crystal	space group	case	method	result	lab value
SrTl2F4	Pbam, no. 55	-	GGA-PBE	magnetic moment per atom 0.00 μB per atom	-
orthorhombic chromium nitride	Pmmn, no. 59	-	GGA-PBE	magnetic moment per atom 0.00 μB per atom	-
La4Ba3O9	R3, no. 146	-	HSE	theoretical band gap Eg 4.38 eV	-
RbOH·3H2O	Pm	-	r²SCAN	theoretical direct band gap 5.36 eV	-
Ba2RaSb2	P-3m1, no. 164	temperature: 300, doping: 20	r2SCAN with spin-orbit coupling	conductivity effective mass at an electron concentration of 10²⁰ cm⁻³ and 300 K 0.44 m0; (S²σ)_max for electron doping (CRTA, τ = 10 fs, T = 300 K) 5.0 μW/(cm K²); n-type PF_max (best axis, 300 K, τ = 10 fs) 5.2 μW/(cm K²); p-type conductivity mass at 300 K and a doping level of 10²⁰ cm⁻³ 0.52 m0; power factor S²σ at optimal hole doping at 300 K for a relaxation time of 10 fs 3.8 μW/(cm K²); doping-optimized p-type power factor along the most favorable axis at 300 K for a 10 fs scattering time 9.4 μW/(cm K²)	-
Cr2LiF6	P1, no. 1	-	r2SCAN+U fit to orders, mean field	mean-field estimate of the Curie point from Jij fitted to spin-configuration energies 65 K	-
ordered CsSr0.5Ca0.5Br3	C2/m, no. 12	-	HSE	theoretical band gap Eg 5.77 eV	-
GaYK2Te4	I-4, no. 82	-	r²SCAN	magnetic moment per atom 0.00 μB per atom	-
Mn4BaRaP4	P4/mmm, no. 123	-	r²SCAN	calculated density 5.39 g/cc; formation energy with respect to competing phases 0 meV/atom; cohesive energy 4.02 eV per atom	-
MnScO(AsO4)	C2/c	-	r2SCAN+U	atomic volume 13.1 Å³ per atom	-
Sn2Pt2MnTa	P-4m2, no. 115	-	r²SCAN	theoretical band gap Eg 0.00 eV	-
SnAuCe	P6_3mc, no. 186	-	r²SCAN	atomic volume 25.4 Å³ per atom	volume 24.89 Å³/atom (diffraction)
(PH2Cl)(PCl3)(POCl3)·H2O	P1, no. 1	-	r2SCAN+D4	calculated density 1.73 g/cc; formation energy with respect to competing phases 79 meV/atom	-
U2GdO6F	Aem2, no. 39	-	r²SCAN	atomic volume 12.3 Å³ per atom	-
RbNaPa2Se6	P-31m	-	r2SCAN+rVV10	atomic volume 34.6 Å³ per atom	-
AlFe5VTi3	R-3m, no. 166	-	r²SCAN	magnetic moment per atom 0.00 μB per atom	-